Computed values

Task: estimate the LDA result for Au3Sn [P-6m2, hexagonal] (at p = 2.5 GPa).
Answer: volume per atom 18.2 Å3/atom

Task: estimate the PET-OMAD-S (machine-learned potential) result for Sc3InGa2N6 [C2/c, monoclinic].
Answer: volume per atom 10.8 Å3/atom

Task: estimate the r2SCAN+D3(BJ) result for TaWAs2Cl2 [P-6m2] (at 6 GPa).
Answer: volume per atom 17.4 Å3/atom

Q: What does PBEsol give for zinc blende cadmium telluride [F-43m, cubic] (-0.5% strain applied along the [111] axis)?
A: The volume per atom is 34.2 Å3/atom.
In the lab, unstrained CdTe (F-43m) shows a volume of 34.01 Å³/atom (diffraction).

Q: What does PET-OMat-S (machine-learned potential) give for CoAgCu2 [P4/mmm, tetragonal] (at p = 5 GPa)?
A: The volume per atom is 12.7 Å3/atom.

Task: estimate the Stillinger-Weber (force field) result for HgZnTe2 [R3m, rhombohedral] (+2% equibiaxial strain in (0001)).
Answer: volume per atom 31.5 Å3/atom

Q: What does PBEsol give for Li2Cl3 [R-3c, rhombohedral]?
A: The volume per atom is 18.5 Å3/atom.

Q: What does PBEsol give for NbRu [P4/mmm] (at 3 GPa)?
A: The volume per atom is 15.3 Å3/atom.
As measured, NbRu (P4/mmm) at ambient pressure has a volume of 15.88 Å³/atom (diffraction).

Task: estimate the PBE result for Cu2InGaO4 [P-3m1, trigonal] (-1.2% equibiaxial strain in (0001)).
Answer: volume per atom 12.6 Å3/atom

Q: What does r2SCAN+D3(BJ)-ATM give for wurtzite cadmium sulphide?
A: The volume per atom is 25.1 Å3/atom.
As measured, CdS (P63mc) has a volume of 25.12 Å³/atom (diffraction).

Q: What does PBEsol give for Cs4P2S5 [Cm, monoclinic]?
A: The volume per atom is 35.6 Å3/atom.

Q: What does LDA give for tetragonal PTO [P4mm, tetragonal]?
A: The volume per atom is 12.1 Å3/atom.
When it is measured, the volume is 12.62 Å³/atom (298 K, diffraction).

Task: estimate the SevenNet-0 (machine-learned potential) result for CoNi3W8 [Pm-3m, cubic].
Answer: volume per atom 15.9 Å3/atom

Q: What does PET-OMat-S (machine-learned potential) give for LuTaP2Cl2 [R-3m] (at 6 GPa)?
A: The volume per atom is 18.5 Å3/atom.

Task: estimate the vdW-DF-C09 result for marcasite-type RuSb2 [Pnnm] (+1.2% biaxial strain in the (001) plane).
Answer: volume per atom 22.0 Å3/atom
In the lab, unstrained RuSb2 (Pnnm) shows a volume of 21.05 Å³/atom (diffraction).

Task: estimate the PBEsol result for SnGe3 [R3m, rhombohedral] (-1% strain applied along the [11-20] axis).
Answer: volume per atom 25.6 Å3/atom

Task: estimate the PBEsol result for anatase titanium dioxide (+1% strain applied along the [110] axis).
Answer: volume per atom 11.4 Å3/atom
Measurements on unstrained TiO2 (I41/amd) find a volume of 11.17 Å³/atom (diffraction).

Task: estimate the PBEsol result for iridium oxide [P4_2/mnm, tetragonal] (-1% equibiaxial strain in (110)).
Answer: volume per atom 10.5 Å3/atom
Measurements on unstrained IrO2 (P42/mnm) find a volume of 10.68 Å³/atom (diffraction).

Q: What does PET-OMat-S (machine-learned potential) give for Li2AuGe [F-43m, cubic] (at p = 1.5 GPa)?
A: The volume per atom is 14.9 Å3/atom.
As measured, Li2AuGe (F-43m) at ambient pressure has a volume of 14.68 Å³/atom (diffraction).

Task: estimate the rSCAN result for Ti5NiBSi2 [Amm2, orthorhombic] (+2% equibiaxial strain in (001)).
Answer: volume per atom 14.0 Å3/atom

Task: estimate the PBE result for SnGeSiSe6 [Cc, monoclinic].
Answer: volume per atom 29.9 Å3/atom

Task: estimate the PBEsol result for nickel monosilicide [P6_3/mmc, hexagonal] (B4-type starting model).
Answer: volume per atom 15.0 Å3/atom
Experiment gives NiSi (Pnma) a volume of 12.09 Å³/atom (diffraction).

Q: What does PW91 give for tetragonal BTO [P4mm, tetragonal]?
A: The volume per atom is 13.3 Å3/atom.
Experimentally, BaTiO3 (P4mm) has a volume of 12.86 Å³/atom (diffraction).

Task: estimate the PET-OMAD-S (machine-learned potential) result for TiWCN [R3m, rhombohedral].
Answer: volume per atom 9.9 Å3/atom